crystal & symmetry & case & theory & remark & result & observed \\
\hline
ZrHf$_3$O$_8$ & Cm & on the lattice of ZrTi3O8 & mBJ & - & calculated minimum vertical band gap 6.154 eV & - \\
CoCuInSb & Pmn21 & -1.2% biaxial strain in the (001) plane & DFT (PBE) & - & cell parameter a 3.940 Å; b-axis lattice constant 5.040 Å; c-axis length 7.207 Å; mass per unit volume 8.332 g/cm³; average nearest-neighbor distance 2.535 Å; minimum first-shell distance around Sb 2.564 Å & - \\
K$_2$Na$_2$PBr & P4mm & - & DFT-LDA & - & elastic tensor component C$_{33}$ 29.20 GPa; elastic tensor component C$_{44}$ 8.28 GPa; Hill-averaged Poisson ratio 0.300; longitudinal wave velocity of the polycrystalline aggregate 3.822 km s⁻¹; transverse sound velocity v$_t$ of the polycrystalline aggregate 2.044 km s⁻¹; elastic-constant Debye temperature T$_D$ 223.6 K & - \\
In$_2$AlAsSb$_2$ & F222 & -1.5% biaxial strain in the (001) plane & DFT (PBEsol) & - & calculated band gap E$_g$ 0.00 eV & - \\
Cd$_2$ZnTe$_3$ & I$\bar{4}$m2 & at 2 GPa & DFT (PBEsol) & - & volumetric strain -4.001 % & - \\
SiGe & Imm2 & - & GFN1-xTB (tight binding) & - & volume per atom 23.1 Å³/atom & - \\
SnSSe & - & nanosheet & r2SCAN meta-GGA & doubtful & ionization potential 6.16 eV & - \\
HgBa$_2$Ca$_2$Zn$_3$O$_8$ & P4/mmm & -0.8% uniaxial strain along [100] & DFT (PBEsol) & - & average DOS within approximately ±0.4 eV of the Fermi level 0.134 states/eV per atom; E$_{strained}$ − E$_{unstrained}$ 0.340 meV atom⁻¹; uniaxial tensile stress (negative in compression) -0.789 GPa & - \\
InGaS2 & P-3m1 & on the lattice of InGaSe2 & DFT-LDA & doubtful: the gap is so narrow that the bands may be inverted & hole effective mass (harmonic mean over directions) 0.421 mₑ & - \\
calcium fluoride & P4$_2$/mnm & - & HSE06@PBE & - & calculated band gap E$_g$ 8.92 eV & CaF2 (Fm-3m): band gap = 12.0 eV \\
wurtzite magnesium telluride & - & -1% biaxial strain in the (0001) plane & DFT (PBEsol) & - & volume per atom 33.6 Å³/atom & unstrained MgTe (P63mc): volume = 32.42 Å³/atom (diffraction) \\
HfSn$_2$Se$_6$ & - & nanosheet & DFT (PBEsol) & - & EA 5.77 eV & - \\
Hg$_2$SSe & P3m1 & -3% biaxial strain in the (0001) plane & Stillinger-Weber (force field) & - & E$_{strained}$ − E$_{unstrained}$ 15.31 meV atom⁻¹; mean in-plane stress σ$_∥$ (positive = tensile) -3.134 GPa & - \\
Ge$_4$SSe$_3$ & P4/mmm & - & DFT (PBEsol) & - & volume per atom 20.9 Å³/atom & - \\
tricalcium tungstate & R$\bar{3}$ & at 16 GPa & PBE0@PBE & - & calculated minimum vertical band gap 6.119 eV & - \\
CsBaInP2 & P-4m2 & - & DFT (PBEsol) & - & ΔH$_f$ -0.32 eV atom⁻¹ & - \\
L10 CuNi & - & +3% uniaxial strain along [100] & PET-MAD-S 1.6 (machine-learned potential) & - & volume per atom 10.9 Å³/atom & - \\
Co$_3$RuSi$_4$ & R3 & - & SevenNet-l3i5 (machine-learned potential) & - & volume per atom 11.5 Å³/atom & - \\
Hf6CN5 & P-3m1 & +0.5% uniaxial strain along [1-100] & DFT (PBEsol) & - & average DOS within approximately ±0.4 eV of the Fermi level 0.271 states/eV per atom; E$_{strained}$ − E$_{unstrained}$ 0.326 meV atom⁻¹; uniaxial tensile stress (negative in compression) 1.918 GPa & - \\
α-PbO2-type SnO2 & Pbcn & -2.25% uniaxial strain along [100] & HSE03 & - & calculated minimum vertical band gap 2.871 eV & SnO2 (Pbcn): band gap = 3.74 eV (film, optical transmission) \\
CdZnGa4O8 & C2/m & +1% biaxial strain in the (001) plane, other dimensions held & GFN1-xTB (tight binding) & - & E$_{strained}$ − E$_{unstrained}$ 1.551 meV atom⁻¹; mean in-plane stress σ$_∥$ (positive = tensile) 2.113 GPa & - \\
B1 indium(III) nitride & - & at 10 GPa & revTPSS & - & volume per atom 12.1 Å³/atom & InN (P63mc) at ambient pressure: volume = 15.39 Å³/atom (diffraction) \\
CdPbS$_2$ & P4/mmm & at 2 GPa & DFT-LDA & - & average DOS within approximately ±0.2 eV of the Fermi level 0.137 states/eV per atom & - \\
BaMg2Bi2 & P-3m1 & - & DFT (PBE) & - & volume per atom 34.8 Å³/atom & volume = 33.63 Å³/atom (diffraction) \\